[TPSS] PbH4 [Cmcm]: density of states N(E) averaged over approximately EF ± 0.2 eV = 0.145 states/eV per atom
[r2SCAN+rVV10] Ag2HN [R3m]: density of states N(E) averaged over approximately EF ± 0.2 eV = 0.157 states/eV per atom, average Fermi velocity = 2.219 10⁵ m/s
[DFT-PBEsol] ordered CdS0.75Se0.25 [P3m1]: crystallographic density Dx = 5.058 g/cm3, average nearest-neighbor distance ⟨dNN⟩ = 2.540 Å, a-axis length = 4.173 Å, cell length c = 13.60 Å, mean bond length between the Cd site and its 4 nearest neighbours = 2.555 Å
[rigid-ion Morse (force field)] nickel monoxide (NiO) [P42/mmc], +2% [100] uniaxial strain, lateral dimensions fixed (remark: without LO-TO splitting): highest-frequency Γ mode without LO–TO splitting = 769 cm-1; vs experimental value: unstrained NiO (R-3m): highest zone-centre phonon 398.6 cm⁻¹ (295 K, infrared reflectivity)